Computed values

strontium hafnium selenide SrHfSe6, nanosheet by DFT (PBEsol) → lattice constant a 3.862 Å, mean distance to the nearest neighbour 2.777 Å, height between the outermost atoms 8.683 Å, mean distance from Sr to its 9 nearest neighbours 3.125 Å
CoCuSbAs (space group No. 156) by DFT (PBE) → density of states within about 0.2 eV of the Fermi level 0.666 states/eV per atom, mean Fermi velocity 4.465 10⁵ m/s
ordered Hf0.5Zr0.5Se2 (space group No. 12), nanosheet, 1L by HSE06@PBE → theoretical band gap 1.35 eV
stishovite (silica) by DFT (r2SCAN) (remark: doubtful: it includes the strain energy of another functional's geometry) → energy of formation -2.80 eV/atom; vs measured: formation enthalpy -874.4 kJ/mol (stishovite, 298 K)
selenium (space group No. 5) by PBE+D3(BJ) → lattice constant a 7.042 Å, lattice constant b 4.070 Å, lattice constant c 5.128 Å, density 5.354 g/cm³, mean distance to the nearest neighbour 2.441 Å, mean distance from Se to its 2 nearest neighbours 2.441 Å; vs measured: Se (P3121): density 4.82 g/cm³ (298 K)
Zn2SnGeO6 (space group No. 146) by MACE-MPA-0 (machine-learned potential) → elastic Debye temperature 383.4 K
BiSbTe3, As substituting for Te (next to 2 Bi and 1 Sb) in a sheet, 1 in 12 by DFT (PBE) → work function 5.11 eV
lead zirconium titanium oxide Pb3ZrTi2O9 (space group No. 99), Bi at the Pb position (Bi(Pb)) (site 3 of 3), 1-in-6 replacement by DFT (PBE) → lattice constant a 4.011 Å, lattice constant c 12.70 Å, mean distance from the doped site to its 4 nearest neighbours 2.335 Å, change in volume per atom -5.745 %
GaAlNAs (space group No. 160), neutral missing Ga atom (v(Ga)), 28-atom cell, chemical potentials of the pure elements by DFT (r2SCAN) (remark: doubtful: it includes the strain energy of another functional's geometry) → defect formation energy 1.40 eV
InGa3Sb3As (space group No. 38) by DFT (r2SCAN) → lattice constant a 4.336 Å, lattice constant b 8.686 Å, lattice constant c 12.29 Å
thallium indium iodide TlInI2, nanosheet by hybrid DFT (HSE06) (remark: doubtful) → ionization energy 5.32 eV
karrooite (magnesium dititanate) (space group No. 63), (001) face, 10.1 Å thick layer by DFT (LDA) (remark: doubtful: it includes the strain energy of another functional's geometry) → surface energy 1.58 J/m2
ordered Mg0.5Zn0.5O (space group No. 6), Sn at the Mg position (Sn(Mg)) (site 3 of 3), 1-in-6 replacement by DFT (r2SCAN) → substitution energy 4.64 eV
lanthanum iron phosphide LaFe4P12 (space group No. 204) by DFT (PBEsol) → density of states within about 0.4 eV of the Fermi level 0.304 states/eV per atom
hafnium titanium nitride HfTi2N3 (space group No. 164) by DFT (PBEsol) → lattice constant a 3.059 Å, lattice constant c 7.423 Å, density 8.733 g/cm³, mean distance to the nearest neighbour 2.143 Å, shortest distance between two atoms 2.118 Å
rock-salt scandium nitride by DFT (PBE) → volume 11.5 Å³/atom; vs measured: volume 10.94 Å³/atom (diffraction)